How well do first-principles methods describe La2W2O9 (P-1)?

Formation energy. Calculations give -3.052 eV/atom with r2SCAN+D3(BJ), -2.839 eV/atom with DFT-HSE06, -3.076 eV/atom with r2SCAN+rVV10, -3.055 eV/atom with r2SCAN+D3(BJ)-ATM, -2.853 eV/atom with DFT-PBEsol, -3.027 eV/atom with r2SCANh and -3.032 eV/atom with DFT-r2SCAN. Measurements give -3707 kJ/mol, or -2.955 eV/atom (formation enthalpy).

Volume. Calculations give 13.49 Å³/atom with DFT-r2SCAN, 13.67 Å³/atom with MACE-MPA-0+D3(BJ) (machine-learned potential), 13.3 Å³/atom with DFT-PBEsol, 13.42 Å³/atom with r2SCANh, 13.56 Å³/atom with DFT-HSE06 and 13.28 Å³/atom with r2SCAN+rVV10. Measurements give 13.37 Å³/atom (293 K, diffraction).